Calculated properties

Compound, Space group, System, expt., Functional, Remark, Result
UPtAl, P-62m, "Sn substituting for Al, 1 in 9", -, r²SCAN, -, density of states within about 0.4 eV of the Fermi level 0.962 states/eV per atom; spin polarisation near the Fermi level 52.68 %; net spin moment of the cell 21.56 μB; largest spin moment on one atom 2.304 μB
MgScY₂, "P4mm, No. 99", "(110) surface, 14.9 Å thick film", -, LDA, -, density of states within about 0.2 eV of the Fermi level 1.721 states/eV per atom
NScTi, "Pnma, No. 62", -, -, PBEsol, -, density of states within about 0.4 eV of the Fermi level 0.784 states/eV per atom
arsenopyrite-type AsFeTe, -, "(010) surface, 12.1 Å thick film", -, SevenNet-l3i5 (machine-learned potential), -, surface energy 0.8 J/m2
In₄P₃Sb, "P1, No. 1", -, -, r²SCAN, -, lattice constant a 4.279 Å; lattice constant b 7.428 Å; lattice constant c 14.69 Å
YRhAu2, P4/mmm, "neutral Rh-on-Au antisite, 32-atom cell", -, r²SCAN, doubtful, density of states within about 0.4 eV of the Fermi level 0.257 states/eV per atom
Cl₂Se₂Th, "C2/m, No. 12", -, -, vdW-DF-cx, doubtful: it includes the strain energy of another functional's geometry, energy of formation -1.7 eV/atom
half-Heusler TiPtGe, F-43m, "Ir substituting for Ge, 1 in 8", -, LDA, doubtful: it includes the strain energy of another functional's geometry, substitution energy 3.6 eV
Pt₃Ti₅, "P-4m2, No. 115", "neutral Pt-site vacancy (14-fold site), periodic cell with 32 atoms", -, HSE06, -, density of states within about 0.4 eV of the Fermi level 0.620 states/eV per atom
I₆Mg₂Sr, "C2/m, No. 12", "freestanding sheet, 2 monolayers", -, HSE06+D3, -, ionization energy 7.2 eV
Ca₂IrPdZn, "Imm2, No. 44", -, -, r²SCAN, -, theoretical band gap 0.0 eV
Ti2InS, R-3m, "Zr substituting for Ti, 1 in 14", -, PBEsol, -, density of states within about 0.4 eV of the Fermi level 0.783 states/eV per atom
1T-HfSe₂, -, "Mn incorporated on the Hf sublattice, site fraction 1/9", -, r²SCAN+rVV10, -, net spin moment of the cell 3 μB; largest spin moment on one atom 3.392 μB
CaAu6Zn6, C2/m, "neutral Zn vacancy (site 1 of 2), 26-atom cell", -, PBEsol, -, density of states within about 0.4 eV of the Fermi level 0.302 states/eV per atom
K₂NbO₆Sn, "Fm-3m, No. 225", "Ga incorporated on the Sn sublattice, site fraction 1/4", -, r²SCAN, -, lattice constant a 8.051 Å; mean distance from the doped site to its 6 nearest neighbours 2.018 Å; change in volume per atom -1.186 %
Al₄CoGe₂Y₂, "I4/mmm, No. 139", -, -, PBEsol+DMFT, -, largest lasting moment of a d shell in the paramagnet 0.007 μB; largest instantaneous moment of a d shell 1.296 μB; mass enhancement of the quasiparticles 1.044
Ag₃Hf₂Pd, "P4mm, No. 99", "neutral Hf-site vacancy (next to 9 Ag and 1 Pd), 24-atom supercell, referenced to the pure elements", -, MACE-MPA-0 (machine-learned potential), -, defect formation energy 1.3 eV
CaGa₂Pt₂, -, "thin (100)-oriented layer, film thickness ~8 Å, plane indexed on the ordered lattice, Ba replacing the outermost Ca atoms", -, HSE06, -, work function 3.3 eV
Ti₂ZnZr₃, -, "thin (110)-oriented layer, roughly 9 Å in thickness, outermost Ti sites occupied by Mn", -, HSE06, -, density of states within about 0.2 eV of the Fermi level 0.687 states/eV per atom
CdHg₂Se₂Te₃Zn₂, "P1, No. 1", -, -, r²SCAN, -, lattice constant a 7.596 Å; lattice constant b 8.837 Å; lattice constant c 9.829 Å; density 6.545 g/cm³; mean distance to the nearest neighbour 2.600 Å; mean distance from Cd to its 4 nearest neighbours 2.793 Å
Nb₂Pd, "P4/nmm, No. 129", "Ta incorporated on the Nb sublattice (next to 13 Nb and 1 Pd), site fraction 1/16", -, HSE06, -, density of states within about 0.4 eV of the Fermi level 0.634 states/eV per atom
KAg2FeV2O8, P-3, "neutral V-on-Ag antisite, 42-atom cell", -, BEEF-vdW, not the ground state, net spin moment of the cell 15 μB; largest spin moment on one atom 3.707 μB
Cu₂GaInPd₂Zr₂, "P-4m2, No. 115", -, -, PBEsol, -, volume 16 Å³/atom
wolframite-type MgWO4, P2/c, "In substituting for W, 1 in 4", "undoped MgWO4 (wolframite, monoclinic, P2/c): band gap 4.06 eV", DD-r²SCANH, -, theoretical widest gap near the Fermi level 1.744 eV; theoretical gap between filled and empty levels 1.283 eV; net spin moment of the cell 3 μB; largest spin moment on one atom 0.853 μB
SrUO4, R-3m, -, -, HISS, -, theoretical band gap 4.4 eV
Cu₂Sb₂SnSr, "P-3m1, No. 164", "Te incorporated on the Sb sublattice, site fraction 1/8", -, HSE06, -, density of states within about 0.4 eV of the Fermi level 0.165 states/eV per atom
Sc6FeZn5, Immm, -, -, PBEsol, -, elastic Debye temperature 384.2 K
FrLuS₂, "P6₃/mmc, No. 194", "(11-20) surface, 9.9 Å thick film", -, PBEsol, -, ionization energy 3.9 eV
Ni₃Sc₂Sn₂, "R3m, No. 160", "neutral Ni-site vacancy (11-fold site), 28-atom supercell, referenced to the pure elements", -, LDA, doubtful: it includes the strain energy of another functional's geometry, defect formation energy 0.8 eV
Au₃In₅Sn, "Imm2, No. 44", -, -, r²SCAN, -, energy of formation -0.3 eV/atom
S₂SiSnY₄, "I-4m2, No. 119", -, -, RPA@r²SCAN, -, energy of mixing from Y2SiS and Y2SnS in the I41/amd structure 17.43 meV/atom
Bi₂PSn₄, "R-3m, No. 166", "neutral Sn-site vacancy (3-fold site), 28-atom supercell, referenced to the pure elements", -, OFR2, doubtful: it includes the strain energy of another functional's geometry, defect formation energy 0.8 eV